When monoclinic ordered SiSe$_{1.5}$S$_{0.5}$ (P2$_{1}$, no. 4) is calculated with r2SCAN+D3(BJ), the average volume per atom is 25.6 Å³ per atom.

When tetragonal LuAuO (P4/nmm, no. 129) (with the lattice vectors of LaAuO) is calculated with DFT-PBEsol, the calculated band-gap energy is 0.00 eV.

When SnCdHgZnS4 (Pm) is calculated with GW (G0W0 from r2SCAN), the calculated minimum direct band gap is 2.688 eV.

We ran DFT (r2SCAN) on rhombohedral In$_{4}$NP$_{2}$As (R3m, no. 160) (pressure: 8 GPa) and found that its density of states within about 0.2 eV of the Fermi energy is 0.063 states/eV per atom.

When tetragonal RbMnSe$_{2}$ (I-4m2, no. 119) is calculated with DFT (r2SCAN), the ΔE$_{f}$ is -0.99 eV/atom.

When tetragonal HfThI$_{8}$ (I-4m2, no. 119) is calculated with DFT-PBEsol, the conduction-band effective mass is 0.91 m0.

When tetragonal ZrPd$_{5}$Ga (P4/mmm, no. 123) is calculated with DFT-PBEsol (remark: without LO-TO splitting), the highest optical phonon frequency at Γ is 252 cm^-1.

We ran DFT (r2SCAN) on hexagonal TiTe$_{2}$ (P6$_{3}$mc, no. 186) (+3% equibiaxial strain in (0001)) and found that its calculated band-gap energy is 0.00 eV. As measured, unstrained TiTe2 (P-3m1) has a band gap of 0 eV (metallic, no gap).

We ran hybrid DFT (HSE06) on hexagonal ordered RbAgSe$_{0.5}$Te$_{0.5}$ (P-6m2, no. 187) (-2% equibiaxial strain in (10-10)) and found that its calculated band-gap energy is 0.65 eV.

When orthorhombic Se (Cmcm, no. 63) is calculated with DD-r2SCANH, the calculated band-gap energy is 1.40 eV. As measured, Se (hexagonal selenium, P3121) has a band gap of 1.8 eV (quoted experimental value).

When tetragonal TiVCo$_{2}$Sb$_{2}$ (P-4m2, no. 115) is calculated with r2SCAN+rVV10, the net spin moment is 0.17 Bohr magnetons per atom.

We ran HSE12s on tetragonal Al$_{4}$NPAs$_{2}$ (P-42m, no. 111) and found that its average volume per atom is 18.3 Å³ per atom.

We ran DFT (r2SCAN) on orthorhombic ordered CaZnSi$_{0.25}$Ge$_{0.75}$ (Imm2, no. 44) and found that its mean bond length at the Ge site for 3-fold coordination is 2.455 Å.

When PbGe2Si2 (R3m) is calculated with PET-OMAD-S (machine-learned potential), the ΔE$_{f}$ is 0.24 eV/atom.

When Ga2Al5P4Sb3 (R3m) is calculated with DFT-PBEsol, the lowest zone-center optical phonon frequency (negative if imaginary) is 32.99 cm^-1, the average κ$_{L}$ at 300 K is 14.82 W m⁻¹ K⁻¹, the κ$_{L}$ (⊥ c, 300 K) is 18.51 W m⁻¹ K⁻¹, the c-axis κ$_{lat}$ at 300 K is 7.451 W m⁻¹ K⁻¹ and the κ$_{l}$,avg (300 K, no isotope scattering) is 14.99 W m⁻¹ K⁻¹.

We ran DFT (r2SCAN) on orthorhombic SiN (Pnnm, no. 58) and found that its calculated band-gap energy is 2.05 eV.

When NaLuTe2 (R-3m) is calculated with DFT-PBEsol, the Debye temperature derived from elastic moduli is 192.9 K.

When tetragonal LiAlI$_{4}$ (I-4, no. 82) is calculated with hybrid DFT (HSE06), the calculated minimum direct band gap is 4.951 eV.

When tetragonal Al$_{5}$P$_{2}$AsBi$_{2}$ (I-4m2, no. 119) is calculated with HISS, the lowest zone-center optical phonon frequency (negative if imaginary) is 42.58 cm^-1.

We ran DFT (r2SCAN) on monoclinic Nb$_{6}$Pt$_{3}$CuNi$_{2}$ (C2/m, no. 12) (pressure: 10 GPa) and found that its longest Ni bond length in the first coordination shell is 2.769 Å and its volume change is -4.085 %.

When orthorhombic TaNi$_{5}$ (Cmmm, no. 65) (with the lattice vectors of VNi$_{5}$) is calculated with DFT (r2SCAN), the lowest zone-center optical phonon frequency (negative if imaginary) is 168.5 cm^-1.

When trigonal LiGaSbH (P3m1, no. 156) is calculated with DFT-PBEsol, the ΔE$_{f}$ is -0.18 eV/atom.

We ran WC on orthorhombic Cu$_{2}$O$_{3}$ (Fdd2, no. 43) and found that its ΔE$_{f}$ is -0.51 eV/atom.

We ran HSE06+D3(BJ) on TaPt2S3Se3 (P3m1) (-2.4% uniaxial strain along [1-100]) and found that its average volume per atom is 18.9 Å³ per atom.